Simulation summary

* CaF2 (Fm-3m), biaxial ε_∥ = -0.5%, (001) plane: DFT-PBEsol (remark: doubtful) hole effective mass (harmonic mean over directions) 1.880 m_0
* BAlP2 (P3m1): DFT-PBEsol theoretical direct band gap 1.216 eV
* wurtzite BP, +2% [0001] uniaxial strain: GFN1-xTB (tight binding) energy difference ΔE with respect to the unstrained lattice 5.878 meV atom⁻¹, stress along the uniaxial loading direction (positive for tension) 7.712 GPa
* ScAlN2 (R-3m), +1.12% shear strain between [0001] and [11-20]: PBEsol on HSE06 bands + SOC 300 K electron mobility averaged over x, y and z 508.8 cm2/V·s, Tr(μ_h)/3 at T = 300 K 322.9 cm2/V·s
* Nb2MoB6 (R-3m): DFT-PBEsol incompressibility 305 GPa
* ordered Hf0.5Zr0.5C (P4/mmm), 1/1 SL: DFT-r2SCAN mean density of states in a window of roughly ±0.4 eV centred on E_F 0.134 states/eV per atom, ħω_p (directional average) 3.289 eV, bare in-plane plasma frequency ω_p,ab 3.253 eV, c-axis Drude plasma frequency 3.360 eV, direction-averaged ρλ 31.75 10⁻¹⁶ Ω m², product of resistivity and electron mean free path in the ab plane 33.05 10⁻¹⁶ Ω m²
* antifluorite Na2Se (Fm-3m): SevenNet-0 (machine-learned potential) volume per atom 27.2 Å³ per atom; vs experiment: volume = 26.31 Å³/atom (diffraction)
* Be (P63/mmc): DFT (LDA) mean density of states in a window of roughly ±0.2 eV centred on E_F 0.068 states/eV per atom